Simulation summary

Crystal, Space group, System, Functional, Result, experimental value
LuCuTe2, P3m1, compare: mixture, PBE, equilibrium volume V0 (GGA-PBE) 27.81 Å3/atom; PBE formation energy -0.806 eV per atom, -
hexagonal UPdSb, P63mc, -, r²SCAN+rVV10, −ΔE_rxn with H2O(s) 2.26 eV per molecule, -
monoclinic TlCdO2Cl, P21/m, -, HSE06, net spin moment 0.00 μ_B/atom, -
defect pyrochlore TlTaO3, -, -, r2SCAN, density ρ 9.50 g/cc; decomposition energy (negative if stable) -56 meV atom⁻¹; E_coh per atom 6.19 eV per atom, -
orthorhombic Tl2Ca2O5, Cmcm, ISPIN = 1, r2SCAN, formation energy -1.87 eV per atom, -
trigonal LiSnTa2S4, P-3m1, -, r²SCAN+rVV10, formation energy -1.17 eV per atom, -
orthorhombic PtAuPb, Cmcm, -, r2SCAN, atomic volume 20.6 Å3/atom, -
tetragonal UGa2Al, P4/mmm, -, r2SCAN, density ρ 8.68 g/cc; decomposition energy (negative if stable) 1 meV atom⁻¹; E_coh per atom 4.04 eV per atom; total DOS at the Fermi energy 0.43 per eV per atom, -
orthorhombic ScNi, Cmcm, "(111) facet, ISPIN = 1", r2SCAN, E_surf 1.46 J m-2, -
orthorhombic LiTi2O4, Imm2, -, r2SCAN, density ρ 3.99 g/cc; decomposition energy (negative if stable) 37 meV atom⁻¹; E_coh per atom 6.25 eV per atom; total DOS at the Fermi energy 0.20 per eV per atom, -
Hf2Ti4ZnAl, I4/mmm, -, r2SCAN, computed energy gap 0.00 eV, -
orthorhombic Ag2CuO2, Immm, -, r2SCAN, "maximum local moment m_max 0.55 μB; magnetic polarization J 0.00 T; abs(P(EF)) 0.0 %; lowest energy among non-FM spin configurations, referenced to FM -19 meV per magnetic atom", -
hexagonal Zr5VSb3, P63/mcm, -, PBE, computed energy gap 0.00 eV, -
BaSiF6, R-3m, -, HSE06, computed min. direct gap 10.04 eV; density ρ 4.35 g/cc; decomposition energy (negative if stable) -121 meV atom⁻¹, density = 4.279 g/cm³ (listed as specific gravity)
orthorhombic Ba2PtSn, Cmcm, -, HSE06, net spin moment 0.00 μ_B/atom, -
monoclinic Ca2P2S6, P21/c, -, r2SCAN, formation energy -1.25 eV per atom, -
half-Heusler TaIrSn, -, -, r2SCAN, atomic volume 19.8 Å3/atom, -
cubic Zr3Ni3Sb4, I-43d, -, r²SCAN+rVV10, atomic volume 18.6 Å3/atom, "volume = 18.60 Å³/atom (295 K, diffraction)"
cubic Ac2CoAlO6, Fm-3m, -, r2SCAN, formation energy -3.07 eV per atom, -
rhombohedral PbMg(TeO3)2, R-3, -, HSE06, computed min. direct gap 3.16 eV, -
BaMoO4, Pnma, no spin, HSE06, formation energy -2.54 eV per atom, BaMoO4 (I41/a): formation enthalpy = -370 kcal/mol (298 K)
orthorhombic CaSc2F8, C222, -, HSE06, computed energy gap 8.86 eV, -
tetragonal CoNbO4, I41md, -, "a Pourbaix diagram (r²SCAN+U, with tabulated energies of ions and oxides)", maximum fraction of atoms other than O and H dissolved or released as gas at pH 0 between 1.23 and 1.8 V 50 %; volume of O-bearing solid corrosion products normalised to the parent volume where the parent is least stable in the 1.23 to 1.8 V window at pH 0 0.7; maximum Pourbaix decomposition energy at pH 0 from 1.23 to 1.8 V 0.18 eV per atom, -
orthorhombic Li2SiO3, Cmc21, -, r²SCAN0, formation energy -2.79 eV per atom, formation enthalpy = -1648.1 kJ/mol (298 K)
monoclinic NaMoF4, P21/c, -, r2SCAN, atomic volume 13.9 Å3/atom, -
orthorhombic LaCoAl2, Cmcm, -, r2SCAN, density ρ 5.49 g/cc; decomposition energy (negative if stable) 62 meV atom⁻¹; E_coh per atom 4.40 eV per atom; total DOS at the Fermi energy 0.44 per eV per atom, -
monoclinic Gd3SbO3, C2/m, -, PBE, "maximum local moment m_max 6.74 μB; magnetic polarization J 0.00 T; lowest energy among non-FM spin configurations, referenced to FM -11 meV per magnetic atom", -
hexagonal Mg2NiSn, P63/mmc, -, r2SCAN, atomic volume 18.1 Å3/atom, -
trigonal LiH6AsO6, P31c, -, r²SCAN+rVV10, net spin moment 0.00 μ_B/atom, -
monoclinic Au2InBSe4, C2/c, -, HSE06, computed min. direct gap 1.24 eV, -
tetragonal CeCr2Si2C, P4/mmm, -, PBE, bulk elastic modulus 170 GPa, -
orthorhombic TlIrSe3, Cmcm, -, r²SCAN+rVV10, net spin moment 0.00 μ_B/atom, -